## Cs2ZnMgI2Br4 (I4/mmm)
r2SCAN+SOC results
remark: doubtful: it includes the strain energy of another functional's geometry
E_f: -1.59 eV per atom

## K2TlInBr4 (P2/m)
DFT-PBEsol results
Debye temperature from elastic wave velocities: 134.1 K

## zinc blende indium bismuthide
PET-OMat-S (machine-learned potential) results
direction-averaged lattice contribution to the thermal conductivity at room temperature: 5.184 W/m·K
κ_l,avg (300 K, no isotope scattering): 5.186 W/m·K
experiment: InBi (P4/nmm): thermal conductivity = 0.011 W/(cm K)

## rhombohedral ordered Ba0.75Ca0.25Si2 (R32)
MACE-MPA-0 (machine-learned potential) results
volume per atom: 24.4 Å³ per atom

## cinnabar (mercury sulfide), (11-20)-plane biaxial strain: -0.8%
SCAN0 results
calculated E_g^dir: 3.151 eV
experiment: unstrained HgS (P3121): band gap = 2.0 eV (red form)

## rhombohedral Al2Co3Mo3 (R32), 4 GPa
DFT-PBEsol results
lowest optical-branch frequency at the BZ center (negative for an imaginary mode): 77.85 cm⁻¹

## tetragonal ordered KRbS0.5Se0.5 (P4mm)
PET-OMat-S (machine-learned potential) results
volume per atom: 37.8 Å³ per atom

## CsCl-type LuPd (Pm-3m)
PET-OMAD-S (machine-learned potential) results
volume per atom: 19.6 Å³ per atom
experiment: volume = 20.04 Å³/atom (diffraction)

## monoclinic ordered Mg0.25Hg0.25Zn0.5Te0.5Se0.5 (C2)
AM05 results
m_e*: 0.09 mₑ

## Ruddlesden-Popper Ba2SnO4 (I4/mmm), +4.5% shear strain between [001] and [100]
DFT-r2SCAN results
lowest optical-branch frequency at the BZ center (negative for an imaginary mode): 90.19 cm⁻¹

## D0c AlPt3
optB86b-vdW results
density of electronic states g(E) within roughly 0.4 eV on either side of the Fermi level: 0.519 states/eV per atom

## rhombohedral indium oxide (R-3), strained +0.75% in shear between [11-20] and [1-100]
DD-r2SCANH results
calculated E_g^dir: 3.709 eV
experiment: unstrained In2O3 (bixbyite, Ia-3): band gap = 2.9 eV